DFT results

InGaNSb (space group P3m1), (11-20) surface, 5.8 Å film | DFT (PBEsol) | surface energy per unit area 0.40 J m-2
orthorhombic Zr3HfSe8 (space group Pmm2, orthorhombic), 2D form, 1 layer thick | DFT-LDA (remark: doubtful) | valence band maximum below the vacuum level 6.00 eV
fct FePt, (110) facet, 7.6 Å slab | MACE-MPA-0 (machine-learned potential) | surface energy per unit area 2.03 J m-2
tetragonal BaSrTiHfO6 (space group I-4, tetragonal) | DFT (PBEsol) | enthalpy of formation -3.38 eV/atom
monoclinic BaPbS2 (space group P21/c, monoclinic) | DFT (PBE) | volume 31.5 A^3/atom
wurtzite CdS (space group P63mc, hexagonal), (10-10) facet, 14.5 Å slab | PBE+D3 | valence band maximum below the vacuum level 5.96 eV [measured: CdS (P63mc): ionisation energy = 7.26 eV (photoemission)]
4H-Ag (space group P63/mmc), (0001) surface, 12.1 Å film | DFT-LDA | computed Eg 0.00 eV [measured: bulk Ag (phase not stated): band gap = 0 eV (a metal, no gap)]
cubic LiPtAl2 (space group Fm-3m, cubic), Al_Li× center, 32 atoms/cell | r2SCAN meta-GGA | average outward displacement of the defect's nearest neighbors 0.062 Å | displacement d_max of the most displaced host atom 0.062 Å
orthorhombic In3P2As (space group Imm2, orthorhombic), (100) facet, 8.4 Å slab | r2SCAN+D4 (remark: doubtful: it includes the strain energy of another functional's geometry) | surface energy per unit area 0.74 J m-2
monoclinic Fe3Co2Ni7 (space group P2/m, monoclinic) | MACE-MPA-0 (machine-learned potential) | isotropic shear modulus μ (Hill approximation) 99.59 GPa | modulus of elasticity (Hill average) 256.5 GPa | highest Γ-point phonon frequency of the simulation cell 261.7 cm-1 | polycrystalline Poisson's ratio ν (Hill average) 0.288 | polycrystalline longitudinal sound velocity 6.233 km/s | speed of sound (shear waves, polycrystal) 3.403 km/s
monoclinic SrTiGeO5 (space group P21/c, monoclinic), Vac_O× center (site 4 of 5), 32 atoms/cell | r2SCAN meta-GGA | cell spin magnetic moment 2 Bohr magnetons | largest single-site spin moment (m_max) 0.395 Bohr magnetons
CaAlSi, (11-20) surface slab, ca. 10 Å thick, in the ordered crystal's own setting, outermost Ca sites occupied by Cd | DFT (PBEsol) | computed Eg 0.00 eV
orthorhombic NbW3S8 (space group Pmm2, orthorhombic), Vac_W× center (site 2 of 3), 24-atom cell, chemical potentials of the pure elements | r2SCAN+D3(BJ) | formation enthalpy 6.59 eV
AuInSn, (110) surface slab, approximately 9 Å thick | PW91 | WF 4.20 eV
hexagonal CaFCl (space group P63/mmc, hexagonal), (11-20) facet, 3.9 Å slab | r2SCAN meta-GGA | surface energy per unit area 0.43 J m-2
trigonal SiGeC2 (space group P31m, trigonal) | DFT (PBEsol) (remark: doubtful) | mean electronic dielectric constant ε∞ 9.549 | polarization-averaged long-wavelength refractive index 3.090
InVSe4 (space group Pmn21), sheet, 2 layers | PBE+D3(BJ) | energy of cleavage 0.58 J m-2
ZnTe, (110) facet, 12.9 Å slab | RPBE | valence band maximum below the vacuum level 5.01 eV [measured: ionisation energy = 5.76 eV ((110) face)]
trigonal Hf2ZrTa3N6 (space group P3m1, trigonal), Nb_Ta center (site 3 of 3), with 16.7% niobium | LAK | N(E) within ~0.4 eV of EF 0.288 states/eV per atom
B1 YN, (001) facet, 7.4 Å slab | DFT (PBE) | electron affinity χ 2.82 eV
orthorhombic MoCr2Si6 (space group C222, orthorhombic), (001) facet, 19.3 Å slab | DFT (PBEsol) (remark: doubtful: it includes the strain energy of another functional's geometry) | surface energy per unit area 2.18 J m-2
TiPtSe3Te, 2D form | r2SCAN meta-GGA (remark: doubtful) | WF 4.49 eV
rhombohedral TiSn3S8 (space group R-3m, rhombohedral), Vac_Sn× center, 24 atoms/cell | DFT (PBE) | average outward displacement of the defect's nearest neighbors -0.149 Å | displacement d_max of the most displaced host atom 0.896 Å
orthorhombic TaNi3 | DFT (PBE) | unit-cell edge length a 4.251 Å | lattice parameter b 5.114 Å | c 4.554 Å [measured: a = 4.25, b = 5.114, c = 4.542 Å (diffraction, on the paper's own axes)]
4H-SiC, (10-10) facet, 10.7-Å-thick slab passivated with hydrogen | DFT-LDA | electron affinity χ 2.64 eV
trigonal InGaAlP3 (space group P3m1, trigonal) | MACE-MPA-0 (machine-learned potential) | enthalpy of formation -0.40 eV/atom
monoclinic Ag2CuSn (space group Pm, monoclinic) | MACE-MPA-0 (machine-learned potential) | incompressibility 74 GPa
1T-SnSSe, P_Se center, +0.75% equibiaxial strain parallel to (0001), P doping level 11.1% | PBE+D3(BJ) (remark: doubtful: the moment doesn't fit the electron count, so bands are partly filled on this k-mesh) | computed max. energy gap near EF 0.432 eV | computed E_LUMO − E_HOMO 0.000 eV [measured: SnSSe (alloy, P-3m1): band gap = 1.59 eV (nanostructure, diffuse reflectance)]
orthorhombic Ge2NBr (space group Pmn21, orthorhombic), 2D form, 1 layer thick | r2SCAN meta-GGA | valence band maximum below the vacuum level 5.71 eV
tetragonal YSc2InN4 (space group I-4m2, tetragonal), Sc_Y× center, 32 atoms/cell | DFT (PBEsol) | average outward displacement of the defect's nearest neighbors -0.063 Å | displacement d_max of the most displaced host atom 0.076 Å
tetragonal K4PtNiH4 (space group P4/mmm, tetragonal), (110) facet, 8.5 Å slab | DFT (PBEsol) | electron affinity χ 2.21 eV
hexagonal RuNiAl6 (space group P-6m2, hexagonal) | PET-OMat-S (machine-learned potential) | isotropic shear modulus μ (Hill approximation) 45.40 GPa | modulus of elasticity (Hill average) 121.5 GPa | elastic stiffness c11 199.9 GPa | elastic stiffness c12 142.4 GPa | elastic stiffness c13 49.13 GPa | elastic stiffness c33 246.8 GPa